Formula  Space group  System  Theory  Remark  Result  experiment
tetragonal Sn2TiPbO6  P4mm  -  MACE-MPA-0 (machine-learned potential)  doubtful: it relaxed to a cell whose proportions differ from the given one's by over 8%  softest optical mode frequency at q = 0 (negative if unstable) -62.81 cm-1  -
MoCu3RuNi3  Pmm2  -  HSE06  -  DOS within ~0.4 eV of EF 0.640 states/eV per atom  -
monoclinic Ba2MgAgAl4  C2/m  under uniaxial strain of +1.6% in the [010] direction  PBEsol  doubtful  strain energy per atom 1.435 meV atom⁻¹  -
tetragonal stannous selenide  I4/m  -  LMBJ  -  theoretical electronic band gap 1.63 eV  SnSe (orthorhombic, Pnma): band gap 0.9 eV
Nb3GeO6  P6322  on the lattice of Nb3SnO6  PBEsol  -  DOS within ~0.4 eV of EF 0.404 states/eV per atom  -
trigonal Co2BiCu2In  P3m1  -  PET-OMat-S (machine-learned potential)  -  GH 17.60 GPa; aggregate Young's modulus Y (VRH) 49.18 GPa; c11 148.1 GPa; c12 72.36 GPa; c13 73.10 GPa; c33 70.65 GPa  -
trigonal NbCo2NiSi5  P3m1  under uniaxial strain of +1.5% in the [1-100] direction  HSE06  -  theoretical electronic band gap 0.00 eV  -
orthorhombic Pd6CoAl2  Fmmm  -  WC  -  net magnetization 0.25 Bohr magnetons per atom  -
tetragonal CoSnF6  I4/m  spin polarisation off  PBEsol  -  lattice parameter a 5.420 angstrom; cell parameter along the c axis 7.851 angstrom; calculated density 4.200 g/cm^3; ⟨dNN⟩ 1.919 angstrom  -
rhombohedral Mg2HfBiO6  R3  (0001) plane strained biaxially by -1.2%  rSCAN  -  theoretical electronic band gap 0.00 eV  -
Hf2V3Rh  R-3m  +0.5% biaxial strain in the (0001) plane  HSE06  -  DOS within ~0.2 eV of EF 0.272 states/eV per atom; strain energy per atom 0.635 meV atom⁻¹; mean in-plane stress σ∥ (positive = tensile) 1.335 GPa  -
hexagonal Ni7Ag2  P-62m  lattice parameters set to Ni7Cu2 values  HSE06  -  DOS within ~0.2 eV of EF 0.417 states/eV per atom; spin polarisation near the Fermi level -43.30 %; highest spin magnetic moment among all atomic sites 0.964 μB  -
orthorhombic ScGa  Pnma  -  MACE-MPA-0 (machine-learned potential)  -  GH 35.46 GPa; aggregate Young's modulus Y (VRH) 91.66 GPa; ν_VRH 0.292; speed of sound (longitudinal, polycrystalline) 5.046 km/s; transverse sound velocity vt of the polycrystalline aggregate 2.733 km/s; Debye temperature ΘD from the average sound velocity 334.2 K  -
Li2Sn3SiTe6  C2/m  -  PET-OMAD-S (machine-learned potential)  -  GH 19.07 GPa; aggregate Young's modulus Y (VRH) 49.45 GPa; ν_VRH 0.296; speed of sound (longitudinal, polycrystalline) 3.288 km/s; transverse sound velocity vt of the polycrystalline aggregate 1.769 km/s; Debye temperature ΘD from the average sound velocity 197.4 K  -
tetragonal USbSe  P4/nmm  -  HSE06  -  net magnetization 0.96 Bohr magnetons per atom  saturation moment per atom 0.56 μB (5 K, spontaneous moment from easy-axis magnetisation)
Sc2PdCu  Fm-3m  -  r²SCAN  -  volume 17.5 Å^3/atom  -